{"compound": "KLuS2", "space_group": "R-3m", "system": "(11-20) surface, 6.0 Å film", "method": "HSE06@PBE", "calculated smallest direct gap [eV]": 3.052}
{"compound": "SnTiO₄", "space_group": "#119", "system": "(100) slab, film 7.7 angstroms in thickness", "method": "PBEsol", "electron affinity [eV]": 4.41}
{"compound": "Hg2Mg5ZnS4Te4", "space_group": "P1", "method": "TPSS", "remark": "doubtful: it includes the strain energy of another functional's geometry", "energy of formation [eV per atom]": -0.79}
{"compound": "wurtzite CdTe", "space_group": "P63mc", "system": "(11-20) surface, 7.0 Å film", "method": "PBE", "calculated band gap [eV]": 1.76, "expt.": "CdTe (P63mc): band gap = 1.47 eV (film, UV-Vis absorption)"}
{"compound": "ScInN2", "space_group": "P4/mmm", "method": "PBE", "highest zone-centre vibration of the computed cell [cm⁻¹]": 492.9, "energy of mixing from ScN and InN in the Fm-3m structure [meV/atom]": 73.88}
{"compound": "MgSnN2", "space_group": "P-6m2", "system": "(11-20) surface, 5.6 Å film", "method": "PBE", "surface energy [J/m²]": 1.00}
{"compound": "AlLi", "system": "thin film exposing the (110) face, around 11 angstroms thick, outermost lithium swapped out for silver", "method": "r2SCAN", "remark": "doubtful", "density of states within about 0.2 eV of the Fermi level [states/eV per atom]": 0.200}
{"compound": "InScSi₂O₇", "space_group": "#5", "system": "antimony-on-silicon substitution, 1/6 substitution", "method": "LDA", "net spin moment of the cell [μB]": 0.925, "largest spin moment on one atom [μB]": 0.193}
{"compound": "NiPtGeSi", "space_group": "#99", "system": "(110) slab, film 9.4 angstroms in thickness", "method": "PBEsol", "surface energy [J/m²]": 0.85}
{"compound": "Ni₂Mo₂Fe", "space_group": "#12", "method": "PET-OMat-S (machine-learned potential)", "remark": "not the ground state", "energy of formation [eV per atom]": 0.01}
{"compound": "FeCoB2", "space_group": "Pmn21", "system": "Al substituting for Fe, 12.5% Al", "method": "LDA", "density of states within about 0.4 eV of the Fermi level [states/eV per atom]": 0.580, "spin polarisation near the Fermi level [%]": -21.86, "net spin moment of the cell [μB]": 2.73, "largest spin moment on one atom [μB]": 0.883}
{"compound": "ordered Ge₀.₅Si₀.₅O₂", "space_group": "#65", "system": "(100) slab, film 12.3 angstroms in thickness", "method": "PBEsol", "ionization potential [eV]": 8.08}
{"compound": "NiRuGe₂", "space_group": "#123", "method": "PBEsol", "energy of formation [eV per atom]": -0.19}
{"compound": "WSeTe", "space_group": "#164", "system": "two-dimensional crystal, 1-layer slab", "method": "PBE+D3(BJ)", "cleavage energy [J/m²]": 0.61}
{"compound": "ordered W₀.₅Mo₀.₅S₁.₅Se₀.₅", "space_group": "#156", "system": "neutral molybdenum vacancy, 24-site supercell", "method": "LDA", "remark": "doubtful: the moment doesn't fit the electron count, so bands are partly filled on this k-mesh", "net spin moment of the cell [μB]": 0.763, "largest spin moment on one atom [μB]": 0.073}
{"compound": "Pd2Ni3", "space_group": "C2/m", "system": "(001) surface, 5.5 Å film", "method": "PBE", "density of states within about 0.2 eV of the Fermi level [states/eV per atom]": 1.398, "spin polarisation near the Fermi level [%]": -73.96, "largest spin moment on one atom [μB]": 0.875}
{"compound": "BiSnSbTe₄", "space_group": "#160", "system": "two-dimensional crystal, 1-layer slab", "method": "rev-vdW-DF2", "energy of formation [eV per atom]": -0.18}
{"compound": "KBBF (Be₂KBO₃F₂)", "system": "silicon-on-boron substitution, 1/4 substitution", "method": "PBEsol", "net spin moment of the cell [μB]": 1, "largest spin moment on one atom [μB]": 0.090}
{"compound": "InGaPSb", "space_group": "P3m1", "system": "(11-20) surface, 4.3 Å film", "method": "PBE", "mean distance to the nearest neighbour [Å]": 2.462, "distance between the film's outermost nuclei [Å]": 3.250, "shortest distance between two atoms [Å]": 2.324}
{"compound": "PtS₂", "space_group": "#164", "system": "two-dimensional crystal, 5L", "method": "PBE+D3(BJ)", "ionization potential [eV]": 5.23}
{"compound": "AlGa₂NP₂", "space_group": "#44", "system": "(100) slab, film 3.6 angstroms in thickness", "method": "PBEsol", "surface energy [J/m²]": 0.77}
{"compound": "VTiSi₄", "space_group": "#38", "system": "(010) slab, film 7.0 angstroms in thickness", "method": "PBEsol", "density of states within about 0.2 eV of the Fermi level [states/eV per atom]": 0.540}
{"compound": "θ-CuAl₂", "space_group": "#140", "system": "(101) slab, film 9.4 angstroms in thickness", "method": "r2SCAN", "surface energy [J/m²]": 1.24}
{"compound": "ordered Zr₀.₅Hf₀.₅O₂", "space_group": "#13", "system": "(001) slab, film 10.6 angstroms in thickness", "method": "HSE06@PBE", "calculated band gap [eV]": 5.31}
{"compound": "CrB", "space_group": "Cmcm", "system": "Cu substituting for Cr, 1 in 12", "method": "AM05", "density of states within about 0.4 eV of the Fermi level [states/eV per atom]": 0.661}
{"compound": "Bi₂Sb₄Te₉", "system": "two-dimensional crystal", "method": "rSCAN", "ionization potential [eV]": 5.32}
{"compound": "ZnGaInO₄", "space_group": "#160", "method": "HSE06@PBE", "calculated widest gap near the Fermi level [eV]": 2.872, "calculated gap between filled and empty levels [eV]": 2.872, "expt.": "ZnGaInO4 (R-3m): band gap = 3.27 eV (powder, optical gap)"}
{"compound": "VGe₂", "space_group": "#180", "system": "(0001) slab, film 10.9 angstroms in thickness", "method": "PBEsol", "net moment [μB per atom]": 0.22}
{"compound": "diamond (C)", "system": "(110) slab, d_slab = 3.8 Å, hydrogen termination", "method": "BLYP", "ionization potential [eV]": 3.93}
{"compound": "NbSiC2", "space_group": "P63mc", "system": "(11-20) surface, 8.0 Å film", "method": "PBE", "density of states within about 0.2 eV of the Fermi level [states/eV per atom]": 0.398}
{"compound": "NaAlSi", "system": "(100) film, about 8 Å thick, with Tl for the outermost Al", "method": "LDA", "work function [eV]": 3.92}
{"compound": "cotunnite-type SrH₂", "system": "(001) slab, film 7.2 angstroms in thickness", "method": "rSCAN", "ionization potential [eV]": 4.74}